{"compound": "Na4Sc3MoO8", "space_group": "R-3m", "method": "r2SCAN+U", "V/N [Å3/atom]": 11.7}
{"compound": "Cu1 Si1 V1", "space_group": "Pnma, orthorhombic", "method": "r²SCAN", "V/N [Å3/atom]": 12.7}
{"compound": "Ga1 Hf1 Rh1 Ru1", "space_group": "F-43m, cubic", "method": "r²SCAN", "V/N [Å3/atom]": 15.1}
{"compound": "C11H12F2N4O3", "space_group": "P21, monoclinic", "method": "r2SCAN+rVV10", "V/N [Å3/atom]": 8.9}
{"compound": "Pt1 Sr1 Te1", "space_group": "P63/mmc, hexagonal", "method": "r2SCAN+rVV10", "V/N [Å3/atom]": 26.1}
{"compound": "C4 Ta2 V3", "space_group": "C2/m, monoclinic", "method": "r²SCAN", "V/N [Å3/atom]": 10.6}
{"compound": "Heusler HoAg2In", "experiment": "volume 20.47 Å³/atom (diffraction)", "method": "r²SCAN", "V/N [Å3/atom]": 20.6}
{"compound": "As1 In1 Rb1", "space_group": "C2/m, monoclinic", "method": "r2SCAN+rVV10", "V/N [Å3/atom]": 32.6}
{"compound": "Ge3 La2 Ni4 Rh1", "space_group": "P-4m2, tetragonal", "method": "r²SCAN", "V/N [Å3/atom]": 17.0}
{"compound": "Ca1 Ge2 Mg2", "space_group": "I4/mmm, tetragonal", "method": "r²SCAN", "V/N [Å3/atom]": 22.1}
{"compound": "Ga2 Mn5 Zn1", "space_group": "I4/mmm, tetragonal", "method": "r²SCAN", "V/N [Å3/atom]": 13.9}
{"compound": "Ca1 K1 O4 V1", "space_group": "Cmcm, orthorhombic", "method": "r²SCAN", "V/N [Å3/atom]": 15.1}
{"compound": "Ni3 P2 Se8", "space_group": "P-3m1, trigonal", "method": "r2SCAN+rVV10", "V/N [Å3/atom]": 23.7}
{"compound": "Au1 Cu1 Sb1", "space_group": "P4/nmm, tetragonal", "method": "r²SCAN", "V/N [Å3/atom]": 18.7}
{"compound": "Ca1 Ge1 Ir2 Si1", "space_group": "I4mm, tetragonal", "method": "r²SCAN", "V/N [Å3/atom]": 17.3}
{"compound": "Ba2Ca4Rh", "space_group": "I4/mmm", "method": "r²SCAN", "V/N [Å3/atom]": 47.3}
{"compound": "Cs2 Ge1 O2 S1", "space_group": "C2/m, monoclinic", "method": "r2SCAN+rVV10", "V/N [Å3/atom]": 26.6}
{"compound": "CaInIrO6", "space_group": "P-31c", "method": "r²SCAN", "V/N [Å3/atom]": 13.4}
{"compound": "Ag3 Au1 Sn4 Sr2", "space_group": "P-4m2, tetragonal", "method": "r²SCAN", "V/N [Å3/atom]": 25.4}
{"compound": "Cs1 F6 K2 Pu1", "space_group": "R3, rhombohedral", "method": "r2SCAN+U", "V/N [Å3/atom]": 22.3}
{"compound": "C7H10B2O5", "space_group": "P-1, triclinic", "experiment": "volume 9.50 Å³/atom (100 K, diffraction)", "method": "r2SCAN+rVV10", "V/N [Å3/atom]": 9.0}
{"compound": "Ba2 O12 Pt3 Sn1", "space_group": "Cm, monoclinic", "method": "r²SCAN", "V/N [Å3/atom]": 14.3}
{"compound": "Cu2 Ir1 Sr1", "space_group": "R-3m, rhombohedral", "method": "r²SCAN", "V/N [Å3/atom]": 20.0}
{"compound": "Cu1 Pd1 Ta1", "space_group": "P-6m2, hexagonal", "method": "r²SCAN", "V/N [Å3/atom]": 14.6}